Computed values

Within HSE06, Cu7 Ni2 in P-31m is found to have an average DOS within approximately ±0.2 eV of the Fermi level of 0.325 states/eV per atom. A neutral Al vacancy (site 2 of 4) in Ti2TaAl9 in Fmmm (36-atom cell) was studied in r2SCAN, where its mean outward relaxation of the nearest neighbours around the defect equals -0.037 Å and its maximum host-atom displacement equals 0.141 Å. Al3 Co1 Rh2 in P4/mmm was studied in PBEsol (remark: without LO-TO splitting), where its highest Γ-point phonon frequency equals 407 1/cm. Within sX-LDA, Cs1 Te2 Ti1 in C2/c (remark: doubtful) is found to have a me* of 1.25 m₀. Within HSE12, P substituting for Se (site 2 of 2) in Sc4BiAsSe2 in P2/m (1 in 8) is found to have an average DOS within approximately ±0.4 eV of the Fermi level of 0.304 states/eV per atom. The (10-11) surface of RaAs2O6 in P-31m (10.4 Å film) was studied in r2SCAN, where its VBM depth below vacuum equals 6.88 eV. Within optB88-vdW, Hg3 Mg2 Sb1 Te6 Zn2 in P1 (middle impurity pair) (remark: doubtful: it includes the strain energy of another functional's geometry) is found to have a pairwise interaction energy ΔE_int (positive = repulsive) of 0.164 eV. Within PBEsol, the C2 Ga2 Mo3 Ti1 (11-20) surface in P3m1 (film thickness 6.1 Å) is found to have a work function Φ of 3.88 eV. A neutral H interstitial in Mn2RuC6N6 in P-31m (30-atom cell) was studied in PBEsol+DMFT, where its max. long-lived d moment (PM state) equals 4.792 Bohr magnetons and its largest instantaneous d-shell magnetic moment equals 4.814 Bohr magnetons. Within PET-OMat-S (machine-learned potential), Ca6SeTe5 in C2/m is found to have a mean atomic volume of 31.7 Å³/atom. A neutral Al-on-As antisite (site 1 of 3) in GaAl6P4As3 in R3m (42-atom cell, from the pure elements) was studied in PBEsol, where its formation energy E_f equals 3.68 eV. Within r2SCAN, neutral Nb on the W site (NbW) in C2 Cr1 Nb2 W1 in P4mm (24-atom host supercell) is found to have a mean outward relaxation of the nearest neighbours around the defect of 0.031 Å and a maximum host-atom displacement of 0.033 Å. Within r2SCAN+rVV10, the Ga1 Ni1 Zr4 (100) surface in I422 (film thickness 6.7 Å) is found to have a surface energy σ of 2.15 J m⁻². Within LDA, the (110) surface of PbBiO2Cl in Cmcm (20.4 Å film) is found to have a surface energy σ of 0.59 J m⁻². A neutral Ar interstitial in KNaIn2I4 in P2/m (32-atom cell, from the pure elements) was studied in PBEsol, where its formation energy E_f equals 0.73 eV. Within r2SCAN, SiN2 in Pa-3 is found to have a unit-cell parameter a of 4.440 Å. As measured, it has a = 4.437 Å. Within PBEsol, Al incorporated on the Ni sublattice (AlNi) in Hf2 Ni2 Ti1 in C2/m (substituted fraction x = 1/14) is found to have an average DOS within approximately ±0.4 eV of the Fermi level of 1.058 states/eV per atom. Within HSE06, Pd1 Ta1 in P4/nmm is found to have an average DOS within approximately ±0.4 eV of the Fermi level of 0.392 states/eV per atom. the Ge2 Y3 (100) surface in P4/mbm (film thickness 11.3 Å) was studied in HISS, where its average DOS within approximately ±0.2 eV of the Fermi level equals 0.698 states/eV per atom. Ga3 In2 Sb5 in I-4m2 was studied in HSE06, where its unit-cell parameter a equals 4.456 Å, its lattice parameter c equals 31.56 Å, its ρ equals 5.553 g cm⁻³, its mean nearest-neighbor separation equals 2.717 Å and its separation of the closest pair of atoms equals 2.680 Å. the Hg1 Mg1 S2 (010) surface in Pna21 (film thickness 8.1 Å) was studied in AM05, where its calculated lowest direct bandgap equals 2.284 eV. the Mo1 Ni4 (101) surface in I4/m (film thickness 11.9 Å) was studied in HISS+SOC, where its calculated band gap equals 0.00 eV. In the lab, bulk Mo1 Ni4 (I4/m) shows a band gap of 0 eV (metallic, no gap). Within r2SCAN, double perovskite LiLa2ReO6 is found to have a calculated band gap of 0.23 eV. Au2 Bi1 Sr2 in Cmmm was studied in WC (remark: doubtful: it includes the strain energy of another functional's geometry), where its enthalpy of formation equals -0.81 eV per atom.